| Compound | Symmetry | System | observed | Method | Result |
|---|---|---|---|---|---|
| BaPbTi2O6 | P4mm | - | - | DFT (PBE) | density ρ 6.612 g/cm^3; ⟨d_NN⟩ 2.048 Å; unit-cell parameter a 3.935 Å; c 8.699 Å; average nearest-neighbor distance at the 12-coordinate Pb site 2.872 Å |
| TaMoN2 | P-3m1 | - | - | DFT (PBEsol) | density ρ 12.43 g/cm^3; ⟨d_NN⟩ 2.184 Å; unit-cell parameter a 2.865 Å; c 5.728 Å; average nearest-neighbor distance at the 6-coordinate Ta site 2.197 Å |
| CoSi2 (cobalt disilicide) | P-3m1 | - | CoSi2 (cubic, Fm-3m): density = 5 g/cm³ | DFT (PBE) | density ρ 5.150 g/cm^3; ⟨d_NN⟩ 2.338 Å; unit-cell parameter a 2.816 Å; c 5.404 Å; average nearest-neighbor distance at the 3-coordinate Si site 2.338 Å |
| Ta3VS10 | Pmm2 | - | - | DFT (PBE) | density ρ 4.904 g/cm^3; ⟨d_NN⟩ 2.318 Å; unit-cell parameter a 4.618 Å; lattice constant b 8.867 Å; c 7.562 Å; mean distance between the S site and its first-shell neighbors 2.384 Å |
| Mo2TeSe | P3m1 | - | - | rev-vdW-DF2 | density ρ 8.464 g/cm^3; ⟨d_NN⟩ 2.614 Å; unit-cell parameter a 3.256 Å; c 25.54 Å; mean distance between the Mo site and its first-shell neighbors 2.693 Å |
| Ga2Al2N3As | P3m1 | - | - | DFT (PBE) | density ρ 4.740 g/cm^3; ⟨d_NN⟩ 2.014 Å; unit-cell parameter a 3.321 Å; c 11.38 Å; average nearest-neighbor distance at the 4-coordinate As site 2.384 Å |
| NbWTe4 | P-6m2 | - | - | rev-vdW-DF2 | density ρ 8.381 g/cm^3; ⟨d_NN⟩ 2.770 Å; unit-cell parameter a 3.600 Å; c 13.89 Å; average nearest-neighbor distance at the 3-coordinate Te site 2.770 Å |
| Ta2S5 | Pmm2 | - | - | DFT (PBEsol) | density ρ 5.621 g/cm^3; ⟨d_NN⟩ 2.336 Å; unit-cell parameter a 4.654 Å; lattice constant b 8.843 Å; c 7.497 Å; mean distance between the S site and its first-shell neighbors 2.403 Å |
| Nb2CoCuSn2 | P3m1 | - | - | DFT (PBEsol) | density ρ 9.197 g/cm^3; ⟨d_NN⟩ 2.610 Å; unit-cell parameter a 4.349 Å; c 6.016 Å; mean distance between the Nb site and its first-shell neighbors 2.916 Å |
| Li5InN2Te | P4/mmm | - | - | DFT-LDA | density ρ 3.598 g/cm^3; ⟨d_NN⟩ 2.109 Å; unit-cell parameter a 4.231 Å; c 7.869 Å; average nearest-neighbor distance at the 2-coordinate In site 2.108 Å |
| HfPd | Cmcm | - | a = 3.33, b = 10.34, c = 4.29 Å (polycrystal, Rietveld refinement, on the paper's own axes) | r2SCAN meta-GGA | density ρ 12.88 g/cm^3; ⟨d_NN⟩ 2.762 Å; unit-cell parameter a 3.289 Å; lattice constant b 10.29 Å; c 4.344 Å; average nearest-neighbor distance at the 11-coordinate Pd site 2.903 Å |
| MoAl | P-6m2 | - | - | DFT-LDA | density ρ 6.819 g/cm^3; ⟨d_NN⟩ 2.725 Å; unit-cell parameter a 2.809 Å; c 4.380 Å; average nearest-neighbor distance at the 12-coordinate Al site 2.767 Å |
| BaSrScTaO6 | P4/nmm | - | - | DFT (PBEsol) | density ρ 6.787 g/cm^3; ⟨d_NN⟩ 2.158 Å; unit-cell parameter a 5.741 Å; c 8.118 Å |
| orthorhombic nickel monosilicide | Pnma | - | density = 5.927 g/cm³ (X-ray), a = 5.175, b = 3.332, c = 5.609 Å (diffraction, on the paper's own axes) | DFT (PBE) | density ρ 5.896 g/cm^3; ⟨d_NN⟩ 2.288 Å; unit-cell parameter a 5.197 Å; lattice constant b 3.341 Å; c 5.631 Å; average nearest-neighbor distance at the 10-coordinate Ni site 2.492 Å |
| PbSnGe2 | P3m1 | - | - | DFT (PBE) | density ρ 6.209 g/cm^3; ⟨d_NN⟩ 2.722 Å; unit-cell parameter a 4.467 Å; c 21.88 Å; average nearest-neighbor distance at the 4-coordinate Sn site 2.712 Å |
| B2 CaCd | Pm-3m | - | a = 3.83 Å (bcc) | DFT (PBEsol) | density ρ 4.715 g/cm^3; ⟨d_NN⟩ 3.267 Å; unit-cell parameter a 3.773 Å; average nearest-neighbor distance at the 8-coordinate Ca site 3.267 Å |
| HfNbC2 | P-6m2 | - | - | DFT (PBE) | density ρ 9.907 g/cm^3; ⟨d_NN⟩ 2.305 Å; unit-cell parameter a 3.144 Å; c 5.784 Å; average nearest-neighbor distance at the 6-coordinate Hf site 2.354 Å |
| MgPb2O3 | P4mm | - | - | rev-vdW-DF2 | density ρ 7.361 g/cm^3; ⟨d_NN⟩ 2.183 Å; unit-cell parameter a 4.008 Å; c 13.67 Å; average nearest-neighbor distance at the 4-coordinate Pb site 2.341 Å |
| Co2PtSi6 | Immm | - | - | DFT (PBEsol) | density ρ 6.562 g/cm^3; ⟨d_NN⟩ 2.324 Å; unit-cell parameter a 3.813 Å; lattice constant b 5.593 Å; c 11.43 Å; average nearest-neighbor distance at the 8-coordinate Pt site 2.472 Å |
| Ni2CuSn | Pmm2 | - | - | DFT (PBEsol) | density ρ 9.711 g/cm^3; ⟨d_NN⟩ 2.569 Å; unit-cell parameter a 4.245 Å; lattice constant b 5.246 Å; c 4.602 Å; average nearest-neighbor distance at the 12-coordinate Ni site 2.624 Å |
| La2AlRuO6 | P4/mmm | - | - | DFT-LDA | density ρ 7.464 g/cm^3; ⟨d_NN⟩ 2.042 Å; unit-cell parameter a 3.824 Å; c 7.634 Å; average nearest-neighbor distance at the 6-coordinate Al site 1.884 Å |
| SiGe7 | P-43m | -2% (110) biaxial strain | - | DFT (PBEsol) | density ρ 5.083 g/cm^3; ⟨d_NN⟩ 2.404 Å; shortest Si–neighbor distance in the first coordination shell 2.385 Å; longest Si bond length in the first coordination shell 2.407 Å; strain perpendicular to the (110) plane 1.083 % |
| ScF3 | R-3c | - | density = 2.62 g/cm³ | DFT (PBEsol) | density ρ 2.605 g/cm^3; ⟨d_NN⟩ 2.013 Å; unit-cell parameter a 5.681 Å; c 13.95 Å; average nearest-neighbor distance at the 6-coordinate Sc site 2.013 Å |
| B1 indium nitride | - | - | InN (P63mc): density = 6.88 g/cm³ | DFT (PBE) | density ρ 8.199 g/cm^3; ⟨d_NN⟩ 2.354 Å; unit-cell parameter a 4.708 Å; average nearest-neighbor distance at the 6-coordinate In site 2.354 Å |